According to r²SCAN, In-site Ga (GaIn) in AgInTe₂ [P4̄m2, tetragonal] (1 out of 8) has a calculated widest gap near the Fermi level of 0.234 eV and a calculated gap between filled and empty levels of 0.234 eV. In experiments on undoped AgInTe2 (I-42d), the band gap is 1.03 eV.

According to DD-r²SCANH, Nb₄Pt₅Sn₅ [I4̄, tetragonal] has a calculated widest gap near the Fermi level of 1.119 eV and a calculated gap between filled and empty levels of 1.119 eV.

At the B1WC level, a neutral Ga vacancy (site 2 of 2) in Sc2Ga3AlN6 [P2/m] (24-atom cell) (remark: doubtful: the moment doesn't fit the electron count, so bands are partly filled on this k-mesh) shows a calculated widest gap near the Fermi level of 1.789 eV, a calculated gap between filled and empty levels of 0.000 eV, a net spin moment of the cell of 2.25 μB and a largest spin moment on one atom of 0.271 μB.

At the RS-DDH level, LiNbO₂ [P6₃/mmc, hexagonal] shows a calculated widest gap near the Fermi level of 2.391 eV and a calculated gap between filled and empty levels of 2.391 eV.

At the LDA level, Mg-site Ir (IrMg) in karrooite (MgTi₂O₅) (1 out of 6) shows a calculated widest gap near the Fermi level of 1.561 eV and a calculated gap between filled and empty levels of 0.000 eV. As measured, undoped MgTi2O5 (Cmcm) has a band gap of 3.6 eV (298 K).

At the HSE06 level, NiF₄ [P1̄, triclinic] shows a calculated widest gap near the Fermi level of 5.247 eV, a calculated gap between filled and empty levels of 5.247 eV and a largest spin moment on one atom of 1.792 μB.

According to HSE06, Al-site Zn (ZnAl) (site 2 of 2) in Ga₄Al₂BP₇ [R3m, rhombohedral] (1 out of 6) has a calculated widest gap near the Fermi level of 1.252 eV and a calculated gap between filled and empty levels of 0.000 eV.

According to r²SCAN, a neutral O vacancy (site 6 of 6) in Sr2H3B5O11 [C2] (42-atom cell) has a calculated widest gap near the Fermi level of 4.727 eV and a calculated gap between filled and empty levels of 4.727 eV.

According to r²SCAN0, Cr-site Co (CoCr) in NaCrSe₂ [P3̄m1, trigonal] (1 out of 9) has a calculated widest gap near the Fermi level of 1.925 eV, a calculated gap between filled and empty levels of 1.925 eV, a net spin moment of the cell of 24 μB and a largest spin moment on one atom of 3.176 μB.

According to HSEsol, Ba4SrAu2O8 [I4/mmm] has a calculated widest gap near the Fermi level of 2.732 eV and a calculated gap between filled and empty levels of 2.732 eV.

At the DSH level, Mg-site vanadium in wurtzite-derived MgGeN₂ (1 out of 8) (remark: doubtful) shows a calculated widest gap near the Fermi level of 2.618 eV. In experiments on MgGeN2 (Pna21), the band gap is 4.28 eV (film, optical transmittance).

At the WC level, N substituting for O in BaIn2O4 [I41/amd] (1 in 16) shows a calculated widest gap near the Fermi level of 0.694 eV and a calculated gap between filled and empty levels of 0.694 eV. In experiments on undoped BaIn2O4 (monoclinic, P21/c), the band gap is 2.8 eV (powder, diffuse reflectance).

At the MS0 level, K-site Na (NaK) in KHS [R3m, rhombohedral] (1 out of 12) shows a calculated widest gap near the Fermi level of 4.208 eV and a calculated gap between filled and empty levels of 4.208 eV.

At the HSE06 level, Y-site Ti (TiY) in YScO₄ [Cm, monoclinic] (doped with 25% titanium) shows a calculated widest gap near the Fermi level of 1.436 eV, a calculated gap between filled and empty levels of 0.000 eV, a net spin moment of the cell of 1 μB and a largest spin moment on one atom of 0.220 μB.

According to CAM-B3LYP+SOC, Te-site Se (SeTe) (next to 2 Mg and 2 Zn) in MgZn₃STe₃ [Pm, monoclinic] (1 out of 12) has a calculated widest gap near the Fermi level of 3.880 eV and a calculated gap between filled and empty levels of 3.880 eV.

According to r²SCAN+rVV10, N-site Sn (SnN) in Ag₃NO₃Se [R3c, rhombohedral] (1 out of 4) has a calculated widest gap near the Fermi level of 0.339 eV and a calculated gap between filled and empty levels of 0.000 eV.

At the HISS level, a neutral S monovacancy (VS) in In₃GaTe₃S [Cm, monoclinic] (supercell of 32 atoms) shows a calculated widest gap near the Fermi level of 0.334 eV and a calculated gap between filled and empty levels of 0.334 eV.

According to LDA, BaSn2Te3 [Pmc21] has a calculated widest gap near the Fermi level of 0.397 eV and a calculated gap between filled and empty levels of 0.397 eV.

According to HLE17, Ag6TeO6 [R-3] has a calculated widest gap near the Fermi level of 0.616 eV and a calculated gap between filled and empty levels of 0.616 eV.

At the HSE06 level, SrRhO₆At [P312, trigonal] shows a calculated widest gap near the Fermi level of 1.805 eV and a calculated gap between filled and empty levels of 1.504 eV.

According to B1WC, Ga₁₈TeSe₁₁S₆ [P31m, trigonal] has a calculated widest gap near the Fermi level of 1.820 eV and a calculated gap between filled and empty levels of 1.820 eV.

At the mTASK level, BaCaSn₂O₆ [Pmn2₁, orthorhombic] shows a calculated widest gap near the Fermi level of 3.283 eV and a calculated gap between filled and empty levels of 3.283 eV.

According to HSE06, a neutral Y monovacancy (VY) in YSeF [P4/nmm, tetragonal] (supercell of 24 atoms) (remark: doubtful) has a calculated widest gap near the Fermi level of 2.036 eV, a net spin moment of the cell of 0.500 μB and a largest spin moment on one atom of 0.099 μB.

At the r²SCAN+rVV10 level, Te substituting for Br (site 1 of 2) in KTlPb2Br6 [R3] (1 in 18) shows a calculated widest gap near the Fermi level of 1.914 eV and a calculated gap between filled and empty levels of 0.570 eV.